DFT results

CsCl-type LaAg; r²SCAN; shear modulus 18 GPa; Young's modulus E 49 GPa
Rb2NaCeF6 [Fm-3m]; harmonic phonons (r2SCAN+U, with PBEsol+U's Born charges); r2SCAN+U frequency of the lowest zone-center optical mode (imaginary reported as negative) -74 1/cm; r2SCAN+U maximum zone-center phonon frequency without the nonanalytic correction 485 1/cm; lowest phonon frequency at cell-doubling wave vectors (r2SCAN+U, negative if imaginary) -71 1/cm; imaginary soft-mode frequency from r2SCAN with a Hubbard U correction (most negative value, 0 if none) -74 1/cm; highest lattice vibrational frequency from r2SCAN with a Hubbard U correction 485 1/cm
Bi6NpO12(11-20) [R-3]; r²SCAN; ionization potential (IP) 5.0 eV
MnCuAl2 [P4/mmm]; r²SCAN; average volume per atom 13 Å³/atom
GeAs4Se7 [P-3m1], As_Ge; a hydrogen-like model (on r2SCAN+rVV10's band mass) (remark: a hydrogen-like estimate); depth of the donor charge transition level from the CBM 0.00 eV; energy separation between the deepest defect level and the nearest band edge 0.00 eV
ZrIr(010) [Cmcm]; r²SCAN; specific surface energy 1.8 J/m2
Ca2Ga3 [Fdd2], S_i; r²SCAN; ΔV on adding one S atom 29.4 Å^3; change in total magnetic moment of the cell on adding one S atom 0.00 μ_B
Zr5Ti7O24(10-1) [Pc]; r²SCAN; specific surface energy 1.2 J/m2
Nd2Fe4Ir13(10-11) [R3m]; r²SCAN; specific surface energy 2.1 J/m2
Mg2NF [I4_1/amd]; a hybrid's calculation of manganese's light (HSE06 ΔSCF on r2SCAN+U's structure, scaled to measurement); Mn²⁺ photoluminescence (PL) energy 1.805 eV
Nb3B2(310) [P4/mbm]; PBEsol; WF 4.2 eV [observed: Nb3B2 (P4/mbm): work function = 3.37 eV (298 K)]
YbO [Fm-3m], non-spin-polarized; r2SCAN0; average volume per atom 14 Å³/atom [observed: YbO (Fm-3m): volume = 14.35 Å³/atom (diffraction)]
La7Ag8InO16 [R-3m]; B3LYP; formation enthalpy -2.3 eV atom⁻¹
CuPdS2 [P4_2/mmc]; r²SCAN; shear modulus 17 GPa; Young's modulus E 48 GPa
Nd5GaBi3 [P6_3/mcm]; r2SCAN+rVV10; average volume per atom 29 Å³/atom
NaZnP [P4/nmm], neutral V_Zn, Zn-rich conditions; r²SCAN; defect formation energy 1.4 eV
double perovskite Ba2NiMoO6; r2SCAN+U; calculated direct band gap 2.83 eV; calculated band gap in the presence of spin-orbit coupling 2.74 eV
InCl3 [Cmcm]; r²SCAN; formation enthalpy -1.3 eV atom⁻¹ [observed: InCl3 (C2/m): formation enthalpy = -537 kJ/mol (298 K)]
alpha-BiB3O6; r2SCANh; calculated band gap 5.2 eV [observed: band gap = 4.55 eV (single crystal)]
Cu4CdGe2S7(31-2) [Cc]; r²SCAN (remark: may be polar); specific surface energy 0.5 J/m2
ordered Mg2In2.5Ga0.5(122) [P-1]; r²SCAN; WF 3.8 eV
PbTi3O7 [P21/m]; r²SCAN; depth of the in-gap state of the self-trapped hole 1.20 eV; hole self-trapping energy 0.409 eV
Sr16CrSi7O32 [P1]; r2SCAN0; average volume per atom 14 Å³/atom
Li2B [Cmcm]; r²SCAN; formation enthalpy -0.1 eV atom⁻¹
Sc2Ti4O9 [P-3c1]; r²SCAN; average volume per atom 11 Å³/atom
Mg16Cr7N24S [Pm]; HSE06; calculated band gap 1.4 eV
MoMnAs2 [P2_1/m]; r²SCAN; calculated band gap 0.0 eV
Sr3Ga2O6 [R3c], (01-12) surface; r²SCAN (remark: perhaps lowered by a distortion); specific surface energy 1.0 J/m2
KPb2(CO3)2F [P63/mmc]; r2SCAN+rVV10; compression modulus 60 GPa
Mo3S7Cl4 [P2_1/c]; HSE06; calculated band gap 2.7 eV
Ti4Rh3(107) [I4/mmm]; r²SCAN; WF 4.3 eV
Mg2Rh3Al(010) [Cmmm]; r²SCAN; WF 4.2 eV